[r²SCAN] UReB4 (Cmmm): a-axis length = 7.281 Å, unit-cell parameter b = 9.321 Å, c lattice constant = 3.598 Å
[r²SCAN] CuAu-ordered copper indium sulfide: a-axis length = 3.932 Å, c lattice constant = 5.489 Å; vs expt.: a = 3.932, c = 5.498 Å (single crystal, single-crystal X-ray diffraction)